Computed values

Formula & Space group & Case & Theory & Remark & Highest zone-center phonon [cm⁻¹] & experiment \\
\hline
ZnSr₂O₂ClBr & I4mm & - & r²SCAN+D3(BJ)-ATM & without LO-TO splitting & 500 & - \\
AuSrO₂ & C2/m & - & PET-OMAD-S (machine-learned potential) & without LO-TO splitting & 579 & - \\
Nb3Rh & Pm-3n & +2% biaxial strain in the (111) plane, other dimensions held & DFT-PBEsol & without LO-TO splitting & 275 & - \\
Hf6CuAg5 & Cmm2 & - & DFT-r2SCAN & without LO-TO splitting & 169 & - \\
CdPbSSe & R3m & - & DFT-r2SCAN & without LO-TO splitting & 207 & - \\
PdIrBaO₆ & P312 & - & DFT-r2SCAN & without LO-TO splitting & 694 & - \\
AlPGeS & P3m1 & lattice parameters set to AlPSiS values & r²SCAN+D3(BJ) & without LO-TO splitting & 467 & - \\
Cs2KOI & P4/mmm & - & SevenNet-l3i5 (machine-learned potential) & without LO-TO splitting & 192 & - \\
TaW4 & R-3m & +1% biaxial strain in the (11-20) plane & EAM (force field) & without LO-TO splitting & 197 & - \\
ZnGaScO₄ & R3m & +0.75% (0001) biaxial strain & DFT-PBEsol & without LO-TO splitting & 647 & - \\
CaF2-type CrO₂ & - & - & DFT-PBEsol & without LO-TO splitting & 608 & CrO2 (P42/mnm): highest zone-centre phonon 682 cm⁻¹ (polarized Raman spectroscopy) \\
AlGaCuHf & Pmmm & - & DFT-PBEsol & without LO-TO splitting & 329 & - \\